r2SCAN+rVV10 predicts that CaYAlO4 [#107] has a crystallographic density Dx of 4.71 g cm⁻³, an energy above the lowest-energy combination of other phases of 16 meV atom⁻¹ and a cohesive energy of the solid of 6.67 eV atom⁻¹.
r2SCAN meta-GGA predicts that Y2IrGe [#38] has an atomic volume of 22.2 Å³/atom.
r2SCAN meta-GGA predicts that Ca4LaO(BO3)3 [#8] has an atomic volume of 12.9 Å³/atom. As measured, Ca4LaO(BO3)3 (Cm) has a volume of 13.01 Å³/atom (diffraction).
HSE06 hybrid DFT gives Ba4GaSbO8 [Cmmm] a computed band-gap energy of 4.34 eV.
r2SCAN meta-GGA gives the (011) surface of SrPdGa3 [Cmcm] a WF of 3.75 eV.
r2SCAN, against HSE06's band edges gives interstitial Se in Si(CN2)2 [Pn-3m] a donor depth below Ec of 4.25 eV, a defect acceptor level above the valence band edge of 2.86 eV and an ionization energy of the deepest defect level, measured from the nearer band edge of 2.71 eV.
r2SCAN meta-GGA gives Mg4ZnO5 [I4/m] a STH binding energy of 0.484 eV and a self-trapped hole level depth of 1.21 eV.
r2SCAN meta-GGA gives pyrite-type NiAs2 [Pa-3] a magnetic moment of 0.00 Bohr magnetons per atom.
r2SCAN meta-GGA predicts that Nb4Mo3Ru [#47] has a magnetic moment of 0.00 Bohr magnetons per atom.
RPBE gives a TaFe(0001) slab [#166] an Ead of O using RPBE of -1.887 eV.
HSE06 hybrid DFT gives CuScSe2 [#156] a computed smallest direct band-gap energy Eg,dir of 2.26 eV and a computed E_gap with SO coupling of 1.46 eV.
r2SCAN meta-GGA gives Ga2Al2GeO8 [#12] a G of 98 GPa and a Young modulus of 249 GPa.
r2SCAN meta-GGA predicts that K4Nb2O7 [#12] has a formation energy per atom of -2.49 eV atom⁻¹.
r2SCAN meta-GGA gives NbSb3O7 [#20] a formation energy per atom of -1.74 eV atom⁻¹.
r2SCAN meta-GGA gives the (100) surface of TbFe8Al4 [I4/mmm] a surface energy of 1.88 J/m².
r2SCAN meta-GGA gives Y2Zn5Al3 [#72] an atomic volume of 18.2 Å³/atom.